DFT results

| crystal | space group | system | functional | remark | bulk modulus [GPa] | observed |
|---|---|---|---|---|---|---|
| AgVHf | P4/nmm, #129 | - | PBEsol | - | 145 | - |
| ordered Ba$_{0.75}$Ca$_{0.25}$Te$_{0.5}$Se$_{0.5}$ | Imm2, #44 | - | PET-MAD-S 1.6 (machine-learned potential) | - | 37 | - |
| InSbTe$_{2}$ | Fd$\bar{3}$m, #227 | - | PET-OMAD-S (machine-learned potential) | - | 35 | - |
| W3ZrS7Te | P3m1 | - | GFN1-xTB (tight binding) | doubtful: it relaxed to a cell whose proportions differ from the given one's by over 8% | 63 | - |
| Mg$_{4}$Cd$_{2}$S$_{3}$Se$_{3}$ | P3m1, #156 | - | PBEsol | - | 53 | - |
| YMg | Pm$\bar{3}$m, #221 | in the unit cell of MgLa | BLYP | - | 20 | unstrained YMg (Pm-3m): bulk modulus = 42 GPa (Voigt average from measured stiffnesses) |
| Ni$_{3}$Ru$_{4}$Rh | P2/m, #10 | - | PBEsol | - | 289 | - |
| ScAlSi2 | P-3m1 | on the lattice of YAlSi2 | r2SCAN | - | 57 | - |
| SbSeBr | P6$_{3}$mc, #186 | in the unit cell of SbSeCl | r²SCAN+D3(BJ) | - | 40 | - |
| GaNbTiC | Pm, #6 | - | PET-MAD-S 1.6 (machine-learned potential) | - | 155 | - |
| InLi$_{7}$ | P$\bar{1}$, #2 | - | HSE06 | - | 19 | - |
| Fe$_{3}$Mo | Pm$\bar{3}$m, #221 | - | PBEsol | - | 282 | - |
| Pd7Al | I4/mmm | - | GFN1-xTB (tight binding) | - | 136 | - |
| VCo$_{2}$Si$_{2}$ | I4/mmm, #139 | - | r2SCAN | doubtful: a missing or small moment may come from starting with too little spin, or none | 204 | - |
| Cu$_{5}$Co$_{2}$Al | C2/m, #12 | - | EAM (force field) | - | 92 | - |
| gamma-CuI | - | - | PBEsol | - | 48 | bulk modulus = 36.6 GPa (powder, high-pressure neutron diffraction) |